Simulation summary

When a sheet of GeSb2S4 is calculated with r2SCAN+rVV10, the formation energy is -0.23 eV per atom.

We ran SevenNet-0 (machine-learned potential) on a 2D sheet of ordered In0.5Ga0.5S0.5Se0.5 (+0.75% biaxial strain in its plane) and found that its energy relative to the unstrained cell is 0.750 meV/atom and its mean in-plane stress, positive in tension is 0.487 N/m.

When tetragonal BaFe2As2 (I4/mmm) (+1% biaxial strain in the (001) plane) is calculated with PBEsol, the volume is 19.0 Å³ per atom. Measurements on unstrained BaFe2As2 (I4/mmm) find a volume of 20.43 Å³/atom (293 K, diffraction).

When Ge1 Mn1 Sb2 Se4 Te1 (Cm) is calculated with PET-OMat-S (machine-learned potential) (remark: without LO-TO splitting), the highest zone-center phonon is 195 cm⁻¹.